compound  symmetry  case  functional  theoretical band gap [eV]  experiment
W2MoTe2SSe3  -  sheet, +1.5% biaxial strain in its plane  HSE06@PBE  1.72  -
monoclinic W4S5Se3  Pm  (001) plane strained biaxially by -1%  PBE+D3(BJ)  0.89  -
rhombohedral Ge3Si3N8  R3  +2.4% (10-10) biaxial strain, out-of-plane dimension fixed  HSE06@PBE  3.61  -
monoclinic GaB5N3Sb3  C2  -  HSE06@PBE  0.90  -
trigonal LiGaS2  P-3m1  (0001) plane strained biaxially by +1.5%  GW (G0W0@PBE)  2.53  unstrained LiGaS2 (Pna21): band gap 4.15 eV
orthorhombic TiCoCu2Al2  Amm2  -  DFT (PBE)  0.00  -
tetragonal RhNbO4  I41md  -  r2SCAN meta-GGA  1.20  -
orthorhombic In2AlN3  Immm  -  HSE06 hybrid DFT  1.98  -
tetragonal RbKCl2  P4/mmm  ε_[100] = +1.5%, uniaxial  HSE06 hybrid DFT  6.16  -
B1 PbS  -  rock-salt (B1) input geometry  GW (G0W0@PBE)  0.62  band gap 0.4 eV (bulk)
trigonal Mg2AsI  P3m1  (10-10) plane strained biaxially by -0.75%  r2SCAN0  3.41  -
CaNiCl5  C2/c  -  DFT (PBEsol)  0.00  -
tetragonal Ti2Nb2VN5  I4mm  +2% (100) biaxial strain, out-of-plane dimension fixed  DFT (PBEsol)  0.00  -
trigonal Tl2MoO6  P-31m  -  HSE06@PBE  2.47  -
monoclinic Ga3AlP2As2  Pm  -  HSE06@PBE  1.86  -
monoclinic W3MoS2Te6  Pm  (001) plane strained biaxially by +1%  PBE+D3(BJ)  0.00  -
monoclinic Cd3Zn2S3Se2  Cm  -  MS2  1.38  -
monoclinic RuPdSi2  P21  -  HSEsol  0.00  -
rutile SnO2  P42/mnm  -  HSE06@PBE  2.68  band gap 3.6 eV (rutile, direct, low temperature)
Ta3VS7Se  P3m1  -  HSE06 hybrid DFT  0.00  -
monoclinic InAlO3  Cc  ε = +3% along [010], all other strain components zero  HSE06@PBE  3.67  -
tetragonal SnSiS4  I-4  -  DFT (PBEsol)  2.10  -
LaCoCuSi2  I-4m2  -  r2SCAN meta-GGA  0.00  -
orthorhombic NbTiMoN3  Amm2  (001) plane strained biaxially by -0.8%  r2SCAN meta-GGA  0.00  -
tetragonal AgCuS  P4/nmm  -  DFT (PBEsol)  0.00  AgCuS (room-temperature orthorhombic (beta), Cmc21): band gap 0.9 eV (optical diffuse reflectance)
monoclinic Ta3NbN4O4  Cm  (001) plane strained biaxially by +3%  mBJ  2.78  -
monoclinic WReSnSe6  Cm  (001) plane strained biaxially by +2%  DFT-LDA  0.00  -
trigonal MoReS4  P-3m1  -  BLYP  0.00  -
hexagonal WSnS2Te2  P-6m2  -  DFT (PBE)  0.00  -
hexagonal InGaSe2  P-6m2  (0001) plane strained biaxially by +0.8%  HSE06@PBE  1.09  -
orthorhombic Sc2InAlN4  Pmmm  (001) plane strained biaxially by +1.5%  DFT (PBE)  0.93  -
orthorhombic Cu3PS4  Pmn21  -  HSE06+D3(BJ)  2.33  -